r2SCAN+rVV10 predicts that Zn4Se3Te [Pmm2] (+3.6% shear strain between [100] and [001]) has a theoretical smallest direct gap of 1.561 eV.

rVV10 gives TiSnPtS6 [R3] an atomic volume of 21 Å³ per atom.

HSE06 gives Sc$_{2}$SbTe [P$\bar{6}$m2, hexagonal] a theoretical VBM–CBM gap of 0.0 eV.

PBEsol gives Sc$_{2}$TeSe [R$\bar{3}$m, rhombohedral] an atomic volume of 22 Å³ per atom.

PET-MAD-S 1.6 (machine-learned potential) gives orthorhombic copper germanium selenide (ε$_{biax}$ = -0.5% in the (001) plane) an atomic volume of 22 Å³ per atom. Measurements on unstrained Cu2GeSe3 (Cc) find a volume of 21.48 Å³/atom (293 K, diffraction).

r²SCAN gives Al$_{2}$AgTi [P4mm, tetragonal] an atomic volume of 16 Å³ per atom.

r²SCAN predicts that CsCl-type CoTi (ε$_{biax}$ = +3% in the (110) plane) has a density of states N(E) averaged over approximately E$_{F}$ ± 0.2 eV of 0.593 states/eV per atom, an average electron speed at the Fermi level of 4.093 10⁵ m/s, a spin polarization P close to the Fermi level of 65.24 %, a maximum spin magnetic moment on a single atom of 1.453 Bohr magnetons, a ΔE vs. the undeformed cell of 21.36 meV atom⁻¹ and an average in-plane normal stress (+ tensile, − compressive) of 8.090 GPa.

r²SCAN gives Mg$_{3}$HgSe$_{3}$Te [P3m1, trigonal] a ρ of 4.630 g/cm^3, a mean NN distance of 2.627 Å, a lattice constant a of 4.342 Å, a unit cell dimension c of 14.02 Å and a mean Mg-site bond distance (CN = 4) of 2.622 Å.

PET-OMat-S (machine-learned potential) predicts that RuNdAsO [P4/nmm, tetragonal] has an atomic volume of 18 Å³ per atom.

r²SCAN predicts that MoZr$_{3}$ [Cmmm, orthorhombic] has a ρ of 7.412 g/cm^3, a mean NN distance of 2.937 Å, a lattice constant a of 7.224 Å, a length of lattice vector b of 13.46 Å, a unit cell dimension c of 3.405 Å and a first-shell ⟨d⟩ at the Zr site of 3.175 Å.

HISS gives Zn$_{3}$Cd$_{4}$S$_{5}$Te$_{2}$ [R3m, rhombohedral] a theoretical VBM–CBM gap of 0.8 eV.

PET-OMat-S (machine-learned potential) gives GaAgAuPd [I$\bar{4}$m2, tetragonal] a min. optical phonon freq. at Γ (imag. as negative) of 61.51 cm-1.

LDA predicts that D1a Ni$_{4}$W has an atomic volume of 11 Å³ per atom. As measured, Ni4W (I4/m) has a volume of 11.67 Å³/atom (diffraction).

r²SCAN gives TaLi$_{2}$NaSSe$_{3}$ [Cm, monoclinic] a highest phonon frequency at q = 0 for the cell used in the calculation of 442.8 cm-1 and a ΔE$_{mix}$ vs. R3m Li$_{3}$TaSSe$_{3}$ and R3m Na$_{3}$TaSSe$_{3}$ of -3.231 meV atom⁻¹.

sX-LDA predicts that SnGeSi$_{2}$O$_{8}$ [Cmmm, orthorhombic] has a theoretical smallest direct gap of 4.471 eV.

PET-OMat-S (machine-learned potential) gives HfMoNi6 [P-6m2] a min. optical phonon freq. at Γ (imag. as negative) of 106.5 cm-1.

HSE06 predicts that LuPO4 [P4/nbm] has a theoretical VBM–CBM gap of 6.4 eV. As measured, LuPO4 (I41/amd) has a band gap of 8.3 eV.

B1WC predicts that Ga$_{3}$P$_{2}$As [Imm2, orthorhombic] (keeping the Al$_{3}$P$_{2}$As lattice) has a theoretical smallest direct gap of 2.122 eV.

rSCAN predicts that RhV [Pm$\bar{3}$m, cubic] has an atomic volume of 14 Å³ per atom. As measured, RhV (P4/mmm) has a volume of 13.58 Å³/atom (diffraction).

PET-OMat-S (machine-learned potential) predicts that GaAl$_{2}$Zn$_{6}$V$_{3}$ [C2/m, monoclinic] ((001) plane strained biaxially by -2.25%, remaining dimensions unchanged) has a ΔE vs. the undeformed cell of 14.07 meV atom⁻¹ and an average in-plane normal stress (+ tensile, − compressive) of -7.484 GPa.

LDA gives Cu$_{2}$CaSi$_{2}$N [Fmmm, orthorhombic] a density of states N(E) averaged over approximately E$_{F}$ ± 0.4 eV of 0.279 states/eV per atom.

HSE06 gives Ti$_{2}$BN [Cmcm, orthorhombic] (sheared by +1.5% between the [100] and [010] axes) a density of states N(E) averaged over approximately E$_{F}$ ± 0.2 eV of 0.220 states/eV per atom, a ΔE vs. the undeformed cell of 1.082 meV atom⁻¹ and a shearing stress of 2.251 GPa.

r²SCAN predicts that Pd$_{5}$NiTa$_{4}$ [Cmmm, orthorhombic] has a ρ of 14.10 g/cm^3, a mean NN distance of 2.776 Å, a lattice constant a of 3.969 Å, a length of lattice vector b of 19.65 Å, a unit cell dimension c of 3.970 Å and a mean Ni-site bond distance (CN = 12) of 2.783 Å.

PBEsol gives V5Ni [Cmmm] a bulk modulus K of 206 GPa.

PBEsol gives Ti2ZnAl [P4/mmm] a direction-averaged ρλ of 9.928 10⁻¹⁶ Ω m², a basal-plane ρλ of 8.094 10⁻¹⁶ Ω m², a product of resistivity and electron mean free path along the c direction of 18.16 10⁻¹⁶ Ω m², a Poisson's ratio ν$_{H}$ in the Hill approximation of 0.279, a longitudinal sound speed in the polycrystalline material of 6.331 km/s and a v$_{t}$ (polycrystal) of 3.507 km/s.

PBEsol predicts that AgY$_{2}$Ge [Amm2, orthorhombic] has an atomic volume of 23 Å³ per atom.

PBEsol predicts that HgAgNaGeSSe$_{3}$ [P1, triclinic] (ε$_{biax}$ = +1% in the (010) plane) has a min. optical phonon freq. at Γ (imag. as negative) of 25.27 cm-1.

HSE06 gives Ca3Hf2PbO9 [P-3m1] an enthalpy of formation of -2.8 eV per atom.

HSE06 predicts that Be$_{2}$RaAs$_{2}$ [I4/mmm, tetragonal] has a theoretical VBM–CBM gap of 0.8 eV.

PBEsol predicts that Al$_{6}$CoLa [P4/mmm, tetragonal] has an enthalpy of formation of -0.4 eV per atom.

HSE06 gives AlRuTa [Imma, orthorhombic] (remark: without LO-TO splitting) a top zone-centre optical mode of 516 cm-1.

rVV10 predicts that Al$_{2}$Mo$_{3}$Hf$_{2}$Ta [C2, monoclinic] (keeping the TaNb$_{2}$Mo$_{3}$Al$_{2}$ lattice) has a density of states N(E) averaged over approximately E$_{F}$ ± 0.2 eV of 1.050 states/eV per atom.